Simulation summary

1. Ga solute in (001)-oriented Si (+0.5% strain) in contact with Al at Δμ = −0.2 eV: our DFT code (r2SCAN) surface energy σ 1.31 J m⁻², chemical potential Δμ at clearing -0.465 eV, chemical-potential margin to the nearest phase boundary 0.27 eV, segregation energy (E$_{segr}$) -1.13 eV
2. cubic Bi$_3$InO$_6$ in #206: DFT-r2SCAN ρ$_{calc}$ 8.55 g/cm3, E$_{compound}$ − E$_{competing}$ phases 108 meV atom⁻¹, E$_{coh}$ 3.95 eV atom⁻¹
3. cubic CuMgSn in #216, (111) surface plane: DFT-r2SCAN E$_{surf}$ 0.98 J m⁻²
4. EuOs2P2 in I4/mmm, face: (0 0 1): DFT-r2SCAN equilibrium crystal shape (ECS) flatness 2.01, elongation of the equilibrium crystal shape 1, area fraction of {001} facets in the Wulff shape 19 %
5. La3Si6N11 in P4bm: DFT-r2SCAN formation energy from the elements -1.53 eV atom⁻¹
6. rhombohedral AlCFe$_3$ in #166: DFT-r2SCAN computed electronic band gap 0.00 eV
7. hexagonal BaPd in #194, (11$\bar{2}$0) surface plane: DFT-PBE E$_{surf}$ 0.55 J m⁻²
8. monoclinic Ba$_2$F$_{12}$Pb$_3$Tl$_2$ in #12: DFT-r2SCAN formation energy from the elements -2.90 eV atom⁻¹
9. 2H delafossite AgInO$_2$: r2SCAN+rVV10 formation energy from the elements -1.27 eV atom⁻¹
10. BiO2 in Fm-3m: DFT-PBE ρ$_{calc}$ 9.52 g/cm3, E$_{compound}$ − E$_{competing}$ phases 161 meV atom⁻¹, E$_{coh}$ 3.77 eV atom⁻¹, D(E$_F$) 0.77 per eV per atom
11. orthorhombic B$_2$ReY in #62, (110) surface plane: r2SCAN+rVV10 E$_{surf}$ 2.66 J m⁻²
12. rhombohedral I$_2$La$_2$Sb in #166: rev-vdW-DF2 net spin moment 0.00 μB/atom
13. B(OMe)(NMe2)2, 400 °C: PySCF (B3LYP, small basis) transition-state (TS) energy for the reaction on oxide 0.61 eV, reaction energy on oxide -0.62 eV, log10 of the oxide selectivity 3.65, log₁₀ of the saturation dose for coating the hole, in Pa·s 7.18, log10 of the fractional coverage θ on the less reactive surface -3.17
14. tetragonal AlCuHfSe$_4$ in #82: DFT-r2SCAN net spin moment 0.00 μB/atom
15. Ca3Si4 in C2/c: DFT-r2SCAN ρ$_{calc}$ 2.46 g/cm3, E$_{coh}$ 4.07 eV atom⁻¹, D(E$_F$) 0.403 per eV per atom
16. MoB2P4 in R3m: DFT-r2SCAN net spin moment 0.00 μB/atom
17. monoclinic BiCsO$_2$ in #15: DFT-r2SCAN formation energy from the elements -1.45 eV atom⁻¹
18. rhombohedral AlB$_6$TiW in #160: DFT-r2SCAN V/N 8.5 Å3/atom
19. orthorhombic RhSiY in #62: r2SCAN+rVV10 ρ$_{calc}$ 6.83 g/cm3, E$_{compound}$ − E$_{competing}$ phases -10 meV atom⁻¹, E$_{coh}$ 6.11 eV atom⁻¹, D(E$_F$) 0.42 per eV per atom
20. pyrite P$_2$Pt: r2SCAN+rVV10 computed direct gap E$_g$^dir 1.77 eV
21. ZnO, doped with 10^20.7 cm⁻³ Li, grown at 400 °C with anion share 0.9 and 10^0 bar of hydrogen, annealed at 400 °C: our DFT code (r2SCAN) (remark: hydrogen from H2 or its compound with the anion, whichever gives it the lower chemical potential) position of the Fermi level at 300 K 0.0573 eV, log₁₀ of the solute saturation concentration in cm⁻³ 19.22, dopant supersaturation 0.201 eV
22. trigonal H$_2$O$_6$P$_2$Zr in #147: r2SCAN+rVV10 V/N 12.3 Å3/atom; vs experimental value: H2O6P2Zr (P-3m1): volume = 12.89 Å³/atom (diffraction)
23. orthorhombic NbRhSb in #62: DFT-r2SCAN net spin moment 0.00 μB/atom
24. orthorhombic Dy$_2$Ge$_5$Ir$_3$ in #72, interstitial H ($\mathrm{H_{i}}$): DFT-r2SCAN (remark: 4f moments left out) binding energy for single-H insertion -0.24 eV, excess volume of the cell with one added H atom over the pristine cell 3.2 Å3, ΔM$_{tot}$ of the cell on adding one H atom 0.00 Bohr magnetons
25. monoclinic Al$_3$InN$_4$ in #6: DFT-r2SCAN computed direct gap E$_g$^dir 2.88 eV
26. B1 SbTh: DFT-PBE ρ$_{calc}$ 9.09 g/cm3, E$_{compound}$ − E$_{competing}$ phases -25 meV atom⁻¹, E$_{coh}$ 5.40 eV atom⁻¹, D(E$_F$) 0.81 per eV per atom
27. ⅓ Cl + ⅓ F + ⅓ H on diamond (111) at +2% strain: DFT-PBEsol E$_{graft}$ 0.819 eV per site
28. rhombohedral Ba$_3$NaO$_6$Sb in #167: DFT (LDA) ρ$_{calc}$ 6.26 g/cm3
29. SnSe (dopant: Na, doping density: 10^19.35/cm³, growth: 460 °C at anion share 1): HSE (33% exact exchange) defect energies in mass action (remark: in holes, at the solubility limit) log10 doping limit (cm⁻³) 19.48
30. (111) surface of platinum at 100 Pa and 350 °C: RPBE (remark: counted from water less hydrogen) energy of adsorbed oxygen 1.50 eV
31. Y3Pd13Sb2 in P4/mmm: DFT-r2SCAN V/N 17.8 Å3/atom
32. rhombohedral Bi$_2$KLiO$_6$ in #146: HSE06+D3 computed electronic band gap 1.11 eV